rhombohedral InBP2 (space group R3m, No. 160), uniaxial strain ∥ [1-100]: +2.4% | r2SCAN | c-axis length 18.76 Å | mass density 4.203 g/cm³ | nearest-neighbor distance averaged over all atoms 2.126 Å | shortest P–neighbor distance in the first coordination shell 1.937 Å | maximum first-shell bond length around phosphorus 2.287 Å | average lateral strain -0.560 %
rhombohedral Zn3BeSeTe3 (space group R3m, No. 160) | r2SCAN | electron band mass 0.19 m0
cubic Zn3CuTe4 (space group P-43m, No. 215), -1% (110) biaxial strain | r2SCAN (remark: without LO-TO splitting) | highest phonon wavenumber at q = 0 (without LO–TO splitting) 185 cm^-1
monoclinic AlLiS2O8 (space group C2/m, No. 12) | r2SCAN | hole effective mass m_h* harmonically averaged over directions 1.922 m0
monoclinic ordered Sn0.125Si0.875 (space group Pm, No. 6) | PET-OMat-S (machine-learned potential) | atomic volume 22.1 A^3/atom
In2SbP (space group P-4m2) | PBEsol | lowest zone-center optical phonon frequency (negative if imaginary) 46.82 cm^-1 | average κ_L at 300 K 11.81 W m-1 K-1 | lattice thermal conductivity perpendicular to the c axis at 300 K 12.65 W m-1 K-1 | lattice thermal conductivity in the c direction at 300 K 10.13 W m-1 K-1 | Tr(κ_L)/3 at 300 K with zero isotopic mass variance 11.86 W m-1 K-1
orthorhombic PbSbO2Br (space group Cmcm, No. 63) | LDA | calculated VBM–CBM gap 1.82 eV [measured: PbSbO2Br (alloy, I4/mmm): band gap 2.67 eV (UV/Vis diffuse reflectance)]
hexagonal close-packed zirconium, +3% shear deformation between [11-20] and [0001] | optB88-vdW | D(E) averaged from about 0.2 eV below to about 0.2 eV above E_F 1.133 states/eV per atom | average band velocity magnitude at E_F 2.897 10⁵ m/s | intraband plasma frequency ω_p (isotropic average) 3.965 eV | directionally averaged resistivity–mean free path product 13.50 10⁻¹⁶ Ω m²